wurtzite ZnO by HSE06+D3(BJ) => calculated smallest direct gap 2.511 eV [lab value: band gap 3.37 eV (powder, 10 K, photoluminescence)]
ordered Cd$_{0.5}$Zn$_{0.5}$Se [R3m, #160] by HSE06 => calculated smallest direct gap 1.776 eV [lab value: Cd0.5Zn0.5Se (alloy, F-43m): band gap 2.1 eV (experimental value quoted from Adachi's 2009 compilation)]